delafossite ScCuO₂ (R-3m), Zn substitutional on Cu, sublattice concentration 1/7; HSE06; theoretical largest eigenvalue gap in the neighborhood of the Fermi level: 2.292 eV; theoretical E_gap (HOMO-LUMO): 0.000 eV; vs lab value: undoped ScCuO2 (3-layer polytype, R-3m): optical gap = 3.88 eV (powder, UV-vis absorption spectra)
ordered Ge₀.₅Si₀.₅O₂ (Pc), neutral Si-on-Ge antisite defect, supercell of 24 atoms; PBEsol+D3(BJ); theoretical largest eigenvalue gap in the neighborhood of the Fermi level: 4.787 eV; theoretical E_gap (HOMO-LUMO): 4.787 eV
hexagonal Li₃Sb, Hg substitutional on Li (9-fold site), doped with 16.7% mercury; r2SCAN; theoretical largest eigenvalue gap in the neighborhood of the Fermi level: 0.748 eV; theoretical E_gap (HOMO-LUMO): 0.000 eV; vs lab value: Li3Sb (hexagonal, P63/mmc): band gap = 1.0 eV (n-type)
cubic Zn₃N₂, Fe substitutional on Zn, sublattice concentration 1/24; HISS; theoretical largest eigenvalue gap in the neighborhood of the Fermi level: 1.644 eV; theoretical E_gap (HOMO-LUMO): 1.644 eV; total magnetic moment per cell: 4 μB; max. atomic spin moment m_s: 3.357 μB; vs lab value: Zn3N2 (Ia-3): optical gap = 1.52 eV (film, direct transition assumed, optical absorption)
HfO2 (P42/nmc); DD-r2SCANH; theoretical largest eigenvalue gap in the neighborhood of the Fermi level: 7.068 eV; theoretical E_gap (HOMO-LUMO): 7.068 eV; vs lab value: HfO2 (phase not stated): band gap = 6.0 eV (gate oxide)
MgZn₆Se₅Te₂ (R3m), neutral Se monovacancy (site 5 of 5), supercell of 42 atoms; B1WC; theoretical largest eigenvalue gap in the neighborhood of the Fermi level: 1.184 eV; theoretical E_gap (HOMO-LUMO): 1.184 eV
TiSn₃S₂Se₆ (P3m1), neutral Ti-on-Sn antisite defect (site 2 of 3), supercell of 36 atoms; HSE06+D3(BJ); theoretical largest eigenvalue gap in the neighborhood of the Fermi level: 0.384 eV; theoretical E_gap (HOMO-LUMO): 0.384 eV; total magnetic moment per cell: 0.000 μB; max. atomic spin moment m_s: 0.004 μB
Sc2S3 (R-3), neutral Sc vacancy (site 3 of 3), 30-atom cell; HSE06 (remark: doubtful: a hybrid seldom loses a moment, so this one has probably kept a false state from its start); theoretical largest eigenvalue gap in the neighborhood of the Fermi level: 2.088 eV; theoretical E_gap (HOMO-LUMO): 0.000 eV; total magnetic moment per cell: 0.000 μB; max. atomic spin moment m_s: 0.001 μB; vs lab value: undoped Sc2S3 (Fddd): band gap = 2.8 eV
Ga4Te2SeS, neutral Ga vacancy (site 6 of 8) in a sheet, 32-atom cell; HSE06 (remark: doubtful); theoretical largest eigenvalue gap in the neighborhood of the Fermi level: 0.974 eV; total magnetic moment per cell: 0.000 μB; max. atomic spin moment m_s: 0.000 μB
Cd₅ZnS₃Te₃ (Cm), Hg substitutional on Cd (site 2 of 5), sublattice concentration 1/15; PBEsol; theoretical largest eigenvalue gap in the neighborhood of the Fermi level: 0.483 eV; theoretical E_gap (HOMO-LUMO): 0.483 eV
yttrium scandium aluminum nitride (YSc₂AlN₄) (Cmmm), neutral N monovacancy (next to 1 Al, 4 Sc and 1 Y), supercell of 32 atoms; HSE06 (remark: doubtful: the run may have ended in a false, metastable or unconverged electronic or spin state); theoretical largest eigenvalue gap in the neighborhood of the Fermi level: 0.479 eV; theoretical E_gap (HOMO-LUMO): 0.000 eV
Cs₂Ca₂PAs (P4mm); PBE0; theoretical largest eigenvalue gap in the neighborhood of the Fermi level: 2.998 eV; theoretical E_gap (HOMO-LUMO): 2.998 eV
3R-ScAgO₂, H substitutional on O, sublattice concentration 1/26; r2SCAN+SOC; theoretical largest eigenvalue gap in the neighborhood of the Fermi level: 2.527 eV; theoretical E_gap (HOMO-LUMO): 0.000 eV; vs lab value: undoped ScAgO2 (R-3m): optical gap = 3.8 eV (powder, diffuse reflectance)
strontium calcium aluminum oxide (SrCaAl₄O₈) (Imm2), neutral O monovacancy (site 2 of 3), supercell of 42 atoms; r2SCAN0; theoretical largest eigenvalue gap in the neighborhood of the Fermi level: 4.890 eV; theoretical E_gap (HOMO-LUMO): 4.890 eV
defect chalcopyrite HgAl₂Te₄; CAM-B3LYP; theoretical largest eigenvalue gap in the neighborhood of the Fermi level: 4.570 eV; theoretical E_gap (HOMO-LUMO): 4.570 eV
barium strontium vanadium oxide (Ba₂SrV₂O₈) (R-3m), neutral vanadium monovacancy, supercell of 26 atoms; HSE06 (remark: doubtful: the cell's symmetry or starting geometry may have kept it from a lower structure); theoretical largest eigenvalue gap in the neighborhood of the Fermi level: 1.742 eV; theoretical E_gap (HOMO-LUMO): 1.742 eV; total magnetic moment per cell: 1 μB; max. atomic spin moment m_s: 0.273 μB